According to DFT-PBE, TaNi2 (I4/mmm) (+2.25% biaxial strain in the (100) plane, other dimensions held) has a minimum optical phonon frequency ω_min at the Γ point (imaginary modes negative) of 154.3 cm^-1.

According to r2SCAN0, MgHgZn2O4 (P3m1) (+6.75% shear strain between [0001] and [1-100]) has a computed minimum vertical band gap of 1.960 eV.

According to DFT-PBE, ZnTiNiO4 (Imma) has an effective mass of electrons of 1.02 m0.

At the DFT-r2SCAN level, KScHf2O6 (Amm2) (remark: doubtful) shows an effective mass of electrons of 2.27 m0.

According to vdW-DF-cx, SrIn2Se4 (Cccm) has a hole effective mass (harmonic mean over directions) of 0.640 m0.

At the DFT-PBEsol level, ordered Mg0.75Cd0.25F2 (C2/m) shows an E_form of -3.18 eV per atom.

At the MACE-MPA-0 (machine-learned potential) level, InAlO3 (R32) shows a Voigt–Reuss–Hill shear modulus of 86.38 GPa, an E_Hill of 224.4 GPa, a c11 of 331.6 GPa, a c12 of 156.3 GPa, a c13 of 109.3 GPa and a c33 of 277.4 GPa.

According to DFT-r2SCAN, FePtPd2Ni4 (P4mm) has a computed energy band gap of 0.00 eV.

At the DFT-r2SCAN level, PtAu (R-3m) shows an E_form of 0.03 eV per atom.

According to DFT-PBEsol, ZrSiO4 (P63mc) (+2% biaxial strain in the (0001) plane) has a strain energy of 7.106 meV/atom and an avg. in-plane stress (+ = tension) of 2.501 GPa.

At the rVV10 level, CrPS3 (C2/m) shows a density of states within about 0.2 eV of the Fermi energy of 0.388 states/eV per atom, a spin polarization near the Fermi level of -16.83 % and a maximum atom-resolved spin moment of 2.531 μB.

According to DFT-PBE, B1 NaBr (+3% uniaxial strain along [001], other dimensions held) has an average nearest-neighbour interatomic distance of 3.011 Å, a smallest first-neighbour distance of sodium of 3.011 Å and a largest Na–ligand distance in the first coordination shell of 3.101 Å.

According to PBEsol+D3, CuGaS2 (P4/mmm) (-2.4% uniaxial strain along [001]) has a computed energy band gap of 0.00 eV. When unstrained CuGaS2 (I-42d) is measured, the band gap is 2.4 eV.

At the DFT-PBEsol level, LiFe6Ge4 (R-3m) (+0.75% biaxial strain in the (0001) plane) shows a computed energy band gap of 0.00 eV.

At the DFT-PBE level, SiGeO4 (Cmmm) shows a volumetric mass density of 5.141 g/cm³, an average nearest-neighbour interatomic distance of 1.823 Å, a unit-cell edge length a of 6.126 Å, a lattice constant b of 6.202 Å, a length of lattice vector c of 2.801 Å and a mean distance d_avg of the 6 nearest atoms from the Si site of 1.813 Å.

At the DFT-PBE level, cubic perovskite KMgF3 (Pm-3m) shows an ε(0) of 6.9. Measurements on KMgF3 (Pm-3m) find a static permittivity of 5.39 (single crystal, infrared reflectivity at room temperature).